Simulation summary

Hf2ZnGa (Amm2, No. 38) / r2SCAN / formation energy -0.4 eV per atom
AuInTe2 (I-42d, No. 122) / optB88-vdW / formation energy -0.1 eV per atom
iron trigallide (FeGa3) (P4_2/mnm, No. 136) / r2SCAN+rVV10 / formation energy -0.1 eV per atom [measured: formation enthalpy -99.2 kJ/mol (powder, 298 K, direct synthesis calorimetry)]
CsHg2 (Imma) / PBEsol / formation energy -0.3 eV per atom
Ba2HfTiRh2P4 (C222, No. 21) / PET-OMAD-S (machine-learned potential) / formation energy -1.1 eV per atom
VNbWC3 (I4mm, No. 107) / vdW-DF-C09 (remark: doubtful: it includes the strain energy of another functional's geometry) / formation energy -0.4 eV per atom
Ca2MgCrO6 (I4/m, No. 87) / PBEsol / formation energy -2.5 eV per atom
Cu2Ga2SSe3 (C2, No. 5) / WC (remark: doubtful: it includes the strain energy of another functional's geometry) / formation energy -0.5 eV per atom
LaLu2In3 (P4/mmm, No. 123) / HSE06 / formation energy -0.5 eV per atom
BaAu (P6_3/mmc, No. 194) / optB86b-vdW (remark: doubtful: it includes the strain energy of another functional's geometry) / formation energy -0.6 eV per atom
Ba5SSe4 (Immm, No. 71) / r2SCAN / formation energy -2.4 eV per atom
Ga2Al2PAs3 (Amm2, No. 38) / HSE06 (remark: doubtful: it includes the strain energy of another functional's geometry) / formation energy -0.6 eV per atom
HfIn2Al (I-4m2) / AM05 / formation energy -0.2 eV per atom
Al4RhNi (I422, No. 97) / PET-OMat-S (machine-learned potential) / formation energy -0.6 eV per atom
LaTi2Zn (P4mm, No. 99) / AM05 / formation energy 0.0 eV per atom
Pt3S2Se4 (Cm, No. 8) / rVV10 / formation energy -0.4 eV per atom
Mo2Ru3RhSi2 (I4mm, No. 107) / r2SCAN / formation energy -0.4 eV per atom
AgCuHgPbSe4 (I-4, No. 82) / HSE06 (remark: doubtful: it includes the strain energy of another functional's geometry) / formation energy -0.3 eV per atom
In3Al2P4N (R3m, No. 160) / r2SCAN+rVV10 / formation energy -0.4 eV per atom
V5Si (Cmmm) / r2SCAN+SOC / formation energy -0.3 eV per atom
CsCaIrH6 (F-43m, No. 216) / HSE06 (remark: doubtful: it includes the strain energy of another functional's geometry) / formation energy -0.4 eV per atom
Au2AgNiIn2 (P-4m2) / PBEsol / formation energy 0.0 eV per atom
Zr3GeO8 (P-43m, No. 215) / PBEsol / formation energy -3.1 eV per atom
Ca4ClF7 (Pm, No. 6) / r2SCAN / formation energy -4.0 eV per atom
W2SnSe4STe (Cm, No. 8) / LDA (remark: doubtful: it includes the strain energy of another functional's geometry) / formation energy -0.3 eV per atom
Sc2Se3 (R-3) / LDA (remark: doubtful: it includes the strain energy of another functional's geometry) / formation energy -1.7 eV per atom
tantalum disilicide (TaSi2) (P4/nmm, No. 129) / WC / formation energy -0.4 eV per atom [measured: TaSi2 (P6222): formation enthalpy -27.9 kcal/mol (298 K)]
AgCu2Al4 (Cmmm) / HSE06 / formation energy -0.1 eV per atom
Pb4SSeTe2 (Pmm2, No. 25) / r2SCAN / formation energy -0.6 eV per atom
YTaN2O (Pmc2_1, No. 26) / MACE-MPA-0 (machine-learned potential) / formation energy -2.0 eV per atom
MgAl2Se2S2 (P2, No. 3) / r2SCAN+D3(BJ)-ATM / formation energy -1.3 eV per atom
CsIrSe2 (P6_3/mmc, No. 194) / PBEsol / formation energy -0.6 eV per atom